First-principles data

In4AlP4Sb (#44) was studied in optB88-vdW, where its calculated energy gap between occupied and unoccupied states equals 0.188 eV.

Within DFT-HSE06, Cs2HfCl5I (I4mm) is found to have a calculated energy band gap of 4.29 eV.

Within PBE0, the point defect Y_{Ti} in cubic strontium titanium trioxide (#221) (1/8 substitution) is found to have a calculated energy gap between occupied and unoccupied states of 0.000 eV.

Within DFT-r2SCAN, the point defect Pd_{Pt} in PtNi3CuAl3 (#99) (1/4 substitution) is found to have a lattice parameter along the a axis of 2.886 Å, a unit-cell parameter c of 11.65 Å, a mean dopant–neighbour distance over the 14 closest atoms of 2.748 Å and a relative change in mean atomic volume of -0.093 %.

In experiments on Bi2Se2Te (R-3m), the volume is 29.43 Å³/atom (diffraction). Bi2Se2Te (#12) was studied in HSE06+D3, where its V/N equals 31.0 Å³/atom.

A sheet of WReSe3S was studied in DFT-r2SCAN, where its DOS near EF (about ±0.4 eV) equals 0.401 states/eV per atom.

La2CdAs4 (#115) was studied in DFT-r2SCAN, where its DOS near EF (about ±0.4 eV) equals 0.215 states/eV per atom.

Within DFT (LDA), the point defect Pd_{i} (q = 0) in SrPdF6 (#148) (simulation box of 32 atoms) is found to have a net μ_spin per cell of 0.000 μB and a maximum site-projected spin moment of 0.638 μB.

The (110) surface of Co2GaGe (Fm-3m) (8.1 Å film) was studied in DFT-PBEsol, where its surface energy γ equals 1.16 J m-2.

Within rMS-RPBEl, a (110) slab of elemental tin (slab thickness of about 8 Å) is found to have a DOS near EF (about ±0.2 eV) of 0.514 states/eV per atom.

The point defect V_{Pt} (q = 0) in Mg8Pt2Bi3 (#65) (simulation box of 26 atoms) was studied in DFT-r2SCAN, where its average outward relaxation of the first-neighbor shell around the defect equals 0.065 Å and its greatest distance moved by any host atom equals 0.909 Å.

TaW3Se6Te2 (#25) was studied in r²SCAN-L (remark: doubtful: it includes the strain energy of another functional's geometry), where its enthalpy of formation equals -0.50 eV per atom.